| formula | space group | case | theory | remark | average volume per atom [Å³/atom] | measured |
|---|---|---|---|---|---|---|
| delafossite CoO2Pt | - | - | HSE06 hybrid DFT | - | 10.1 | - |
| Au5Ta | C2/m | under 12 GPa | HISS+SOC | - | 16.3 | - |
| Zr2LiS4 | P2/m | - | r2SCAN meta-GGA | - | 20.7 | - |
| ordered PdNi2Zn2.5Cd0.5 | I4/mmm | - | SevenNet-0 (machine-learned potential) | - | 13.5 | - |
| Sn3Ge4S3Se4 | R3m | - | BLYP | doubtful: it relaxed to a cell whose proportions differ from the given one's by over 8% | 27.7 | - |
| Al2In2NP3 | Amm2 | - | HISS | - | 19.6 | - |
| BaCu2Sb2 | P4/nmm | - | AM05 | - | 22.8 | - |
| KNaIn2I4 | P2/m | - | DFT-LDA | - | 37.1 | - |
| Ca2O2Cl3 | C2/m | - | DFT (PBEsol) | - | 21.7 | - |
| Li2CdSiSe4 | I-4 | -2.4% uniaxial strain along [100] | DFT (PBEsol) | - | 23.6 | - |
| CGe3NbSi3 | Amm2 | - | DFT (PBEsol) | - | 15.4 | - |
| Ga4In2P3Sb3 | P3m1 | - | r²SCANh | - | 26.1 | - |
| BaCaFeS6Sr | F-43m | - | DFT (PBEsol) | - | 22.4 | - |
| ordered Ga0.25Al0.75P0.5As0.5 | Pmm2 | under 1.5 GPa | DFT (PBEsol) | - | 21.2 | - |
| FNS | P-421c | under 4 GPa | vdW-DF | - | 13.3 | - |
| Zn6SnO8 | Fm-3m | - | DFT (PBEsol) | - | 10.6 | - |
| Sn2Sr | I41/amd | - | r2SCAN meta-GGA | - | 33.1 | - |
| O8Zn6Zr | Fm-3m | - | DFT (PBEsol) | - | 10.7 | - |
| AuClRb2 | R-3m | - | DFT-LDA | - | 35.1 | - |
| Cu2Si | P-62m | - | MACE-MPA-0 (machine-learned potential) | - | 12.3 | - |
| B6MoSc2 | P6/mmm | - | r²SCAN+rVV10 | - | 9.3 | - |
| CdPbS3Sn | P3m1 | +1.5% isotropic strain within the (0001) plane | DFT-LDA | - | 22.5 | - |
| MgWO4 | I41/a | - | DFT (PBEsol) | - | 10.8 | MgWO4 (P2/c): volume = 11.00 Å³/atom (diffraction) |
| ordered Ga1.5Al0.5NAs | Cm | - | DFT-LDA | - | 15.9 | - |
| InYCu4 | F-43m | - | r²SCAN-L | - | 15.7 | - |
| Br2Cl4GaGeRb | C2 | - | SCAN+rVV10 | - | 30.5 | - |
| CGe8Sn | R3m | - | PET-OMAD-S (machine-learned potential) | - | 21.6 | - |
| BrCaCl2Cs | P4/mbm | - | PBEsol+D3(BJ) | - | 29.9 | - |
| ordered AlSiAs0.25P0.75 | Cm | - | r²SCAN+D3(BJ) | - | 20.6 | - |
| GaLuNi | P-6m2 | - | DFT (PBEsol) | - | 16.9 | - |
| chalcopyrite CuInSe2 | I-42d | - | PBE0 | - | 24.8 | volume = 24.24 Å³/atom (diffraction) |
| ordered Cd0.8Hg0.2S0.8Te0.2 | Imm2 | - | Stillinger-Weber (force field) | - | 26.5 | - |